When monoclinic Lu₂Sn₄O₇ (P2₁) is calculated with a search for other structures (r2SCAN, from learned potentials' guesses), the height above the crystal of the lowest other structure that a search finds is -6 meV per atom.

When Fe2CrW2N5 (R3m) is calculated with r2SCAN meta-GGA, the volume is 10 Å³ per atom.

We ran r2SCAN, from the optical spectrum on tetragonal Sc₂Ta₂C₃N (I4/mmm) and found that its plasma energy of the free electrons is 4.94 eV.

When monoclinic (OF₂)(PF₅) (C2/m) is calculated with r2SCAN+rVV10, the volume is 13 Å³ per atom.

When monoclinic CuAu₂NbTeSe₃ (Cm) is calculated with HSE06 hybrid DFT, the calculated least direct gap is 2.03 eV.

When cubic MnCr₂O₄ (Fd3̄m) is calculated with r2SCAN+U, the bulk modulus is 187 GPa. When it is measured, the bulk modulus is 199.2 GPa (powder, synchrotron XRD in diamond-anvil cell to 9 GPa).

We ran r2SCAN meta-GGA on orthorhombic MgPt₃O₆ (Cmmm) and found that its mean linear thermal expansion at 300 K in the full quasi-harmonic approximation by r2SCAN is 6.0 10⁻⁶/K, its share of the positive part of the expansion at 300 K that modes with a negative Grüneisen parameter cancel, by r2SCAN is 0.00 % and its ratio of the lattice thermal conductivity to the linear expansion at 300 K in r2SCAN is 5.29 MW/m.

When Ni2(PO4)F (Cc) is calculated with r2SCAN meta-GGA, the largest atomic moment is 1.69 μB, the magnetisation is 0.00 T and the lead of parallel spins over the best other order is -11 meV per magnetic atom.

When rhombohedral Cu₃RuO₆ (R3̄) is calculated with r2SCAN meta-GGA, the width of the hyperbolic range of photon energy is 0.00 eV, the chroma C* is 8, the lightness L* is 73, the redness a* is -4, the yellowness b* is 7 and the share of sunlight that a flat surface absorbs is 56 %.

When Au2SbAsTe2 (P1) is calculated with r2SCAN+rVV10, the bulk modulus is 35 GPa.

We ran Boltzmann equation in PET-MAD, on a structure that the potential relaxed and DFT didn't on tetragonal CaZrP₂O₈ (I4̄m2) (temperature: 300, grain: 20) and found that its mean lattice thermal conductivity in grains of 20 nm at 300 K by the Boltzmann equation in a learned potential is 4.87 W/(m K).

When hexagonal Pr₄Zn₃Si₅ (P6̄m2) is calculated with r2SCAN meta-GGA, the resistivity at 300 K is 41 μΩ cm.